Computed values

crystal  space group  system  theory  remark  result  expt.
ordered NbS1.5Se0.5  P-6m2, #187  15% unlike-species pairs, P-6m2 ordering  GFN1-xTB (tight binding)  -  average DOS within approximately ±0.4 eV of the Fermi level 1.027 states/eV per atom  -
Al5 W1  P6322, #182  -  DFT-PBEsol  -  average DOS within approximately ±0.4 eV of the Fermi level 0.173 states/eV per atom  -
Fe9CoPt2  P2/m  -  DFT (LDA)  -  average DOS within approximately ±0.4 eV of the Fermi level 1.033 states/eV per atom; spin polarization around the Fermi energy -31.53 %; maximum local spin moment 2.616 μB  -
N6 Nb1 W3 Zr2  P3m1, #156  -  DFT-r2SCAN  -  average DOS within approximately ±0.4 eV of the Fermi level 0.453 states/eV per atom  -
ordered NaMnP0.25As0.75  Pmm2, #25  -  DFT (LDA)  -  average DOS within approximately ±0.4 eV of the Fermi level 0.616 states/eV per atom; spin polarization around the Fermi energy -14.61 %; maximum local spin moment 1.749 μB  -
cobalt orthosilicate  Fd-3m, #227  under biaxial strain of +1.5% in the (001) plane  DFT (LDA)  doubtful: the average over energy may be far from the value at the Fermi level itself, and can even change the other way  average DOS within approximately ±0.4 eV of the Fermi level 0.587 states/eV per atom  -
TaNbN2  P-6  -  LAK  doubtful  average DOS within approximately ±0.4 eV of the Fermi level 0.108 states/eV per atom  -
ordered W0.5Mo0.5S3  Cmmm, #65  -  AM05  -  average DOS within approximately ±0.4 eV of the Fermi level 0.591 states/eV per atom  -
ZrCo6Ge6  P6/mmm  +1.5% biaxial strain in the (0001) plane  DFT-PBE  -  average DOS within approximately ±0.4 eV of the Fermi level 0.778 states/eV per atom; ΔE vs. the undeformed cell 5.286 meV atom⁻¹; mean biaxial stress (tension positive) 4.363 GPa  -
Hf4CN3  C2/m  C2/m order with 38% unlike pairs  AM05  -  average DOS within approximately ±0.4 eV of the Fermi level 0.252 states/eV per atom  -
Bi2 Ni1 O8 Sn1  C2/m, #12  -  DFT (LDA)  doubtful: a missing or small moment may come from starting with too little spin, or none  average DOS within approximately ±0.4 eV of the Fermi level 0.417 states/eV per atom  -
ordered Sn0.75Si0.75Ge0.5C  P3m1, #156  -  DFT (LDA)  -  average DOS within approximately ±0.4 eV of the Fermi level 0.151 states/eV per atom  -
trititanium pentoxide  C2/m, #12  under biaxial strain of +0.5% in the (100) plane  DFT-r2SCAN  -  average DOS within approximately ±0.4 eV of the Fermi level 0.388 states/eV per atom; ΔE vs. the undeformed cell 0.471 meV atom⁻¹; mean biaxial stress (tension positive) 1.671 GPa  -
Ba3 Te7 Zr2  I4/mmm, #139  -  DFT-PBE  -  average DOS within approximately ±0.4 eV of the Fermi level 0.204 states/eV per atom  -
TaW3C2  P63/mmc  -  DFT-r2SCAN  -  average DOS within approximately ±0.4 eV of the Fermi level 0.610 states/eV per atom  -
bilayer calcium ruthenate  I4/mmm, #139  -  DFT-PBE  -  average DOS within approximately ±0.4 eV of the Fermi level 0.371 states/eV per atom; spin polarization around the Fermi energy -30.27 %; maximum local spin moment 1.063 μB  Ca3Ru2O7 (bilayered Ruddlesden-Popper n=2, field-induced ferromagnetic state, Cmc21): ordered moment = 1.73 μB (single crystal, for Ru, magnetisation)
Mo2 S8 V1 W1  Pmm2, #25  -  DFT (LDA)  -  average DOS within approximately ±0.4 eV of the Fermi level 0.242 states/eV per atom  -
Al4 C5 Hf1 Zr1  R3m, #160  under biaxial strain of -1% in the (0001) plane  r²SCAN+rVV10  -  average DOS within approximately ±0.4 eV of the Fermi level 0.147 states/eV per atom  -
Ti2Ta3NbN6  P-6m2  on the lattice of Hf2Ta3NbN6  DFT-r2SCAN  -  average DOS within approximately ±0.4 eV of the Fermi level 0.362 states/eV per atom  -
TaCo6Ge6  P6/mmm  -1% uniaxial strain along [1-100]  DFT-PBE  -  average DOS within approximately ±0.4 eV of the Fermi level 0.768 states/eV per atom; ΔE vs. the undeformed cell 1.149 meV atom⁻¹; uniaxial normal stress (compression negative) -2.700 GPa  -
Mo1 Re1 S3 Se1  P3m1, #156  -  PBE+D3(BJ)  -  average DOS within approximately ±0.4 eV of the Fermi level 0.442 states/eV per atom; spin polarization around the Fermi energy 10.75 %; maximum local spin moment 0.349 μB  -
In3Na5O4  I4/mmm  -  PBE+D3(BJ)  -  average DOS within approximately ±0.4 eV of the Fermi level 0.364 states/eV per atom  -
TaSiC2  P3m1  +1.5% uniaxial strain along [0001]  DFT-PBE  -  average DOS within approximately ±0.4 eV of the Fermi level 0.366 states/eV per atom; ΔE vs. the undeformed cell 2.702 meV atom⁻¹; uniaxial normal stress (compression negative) 4.664 GPa  -
Co1 Ge2 Ni3 Si2  Pmm2, #25  -  DFT (LDA)  -  average DOS within approximately ±0.4 eV of the Fermi level 0.376 states/eV per atom  -
Co6 Cu5 Ru3  P3m1, #156  -  DFT-PBEsol  -  average DOS within approximately ±0.4 eV of the Fermi level 0.986 states/eV per atom; spin polarization around the Fermi energy -20.99 %; maximum local spin moment 1.597 μB  -
Al1 C1 Hf1 Ta1  P-6m2, #187  -  DFT-PBE  -  average DOS within approximately ±0.4 eV of the Fermi level 0.306 states/eV per atom  -
Fe6 Ge3 Li1 Sn1  R3m, #160  under biaxial strain of -2.4% in the (0001) plane  MS2  -  average DOS within approximately ±0.4 eV of the Fermi level 0.504 states/eV per atom; spin polarization around the Fermi energy -49.51 %; maximum local spin moment 1.674 μB  -
Hf3Ti5Si8  Pm  -  DFT-PBE  -  average DOS within approximately ±0.4 eV of the Fermi level 0.391 states/eV per atom  -
C1 N1 Ti2  Cmmm, #65  -  DFT (LDA)  -  average DOS within approximately ±0.4 eV of the Fermi level 0.307 states/eV per atom  -
Au2 Ba3  R-3, #148  under biaxial strain of -2% in the (0001) plane  DFT (LDA)  -  average DOS within approximately ±0.4 eV of the Fermi level 0.844 states/eV per atom  -
Hf1 Mo2 N3  C2/m, #12  33% unlike-species pairs, C2/m ordering  DFT (LDA)  -  average DOS within approximately ±0.4 eV of the Fermi level 0.368 states/eV per atom  -
ordered PtS0.75Se1.25  P3m1, #156  under biaxial strain of +2.4% in the (0001) plane  rev-vdW-DF2  -  average DOS within approximately ±0.4 eV of the Fermi level 0.267 states/eV per atom; ΔE vs. the undeformed cell 12.46 meV atom⁻¹; mean biaxial stress (tension positive) 4.260 GPa  -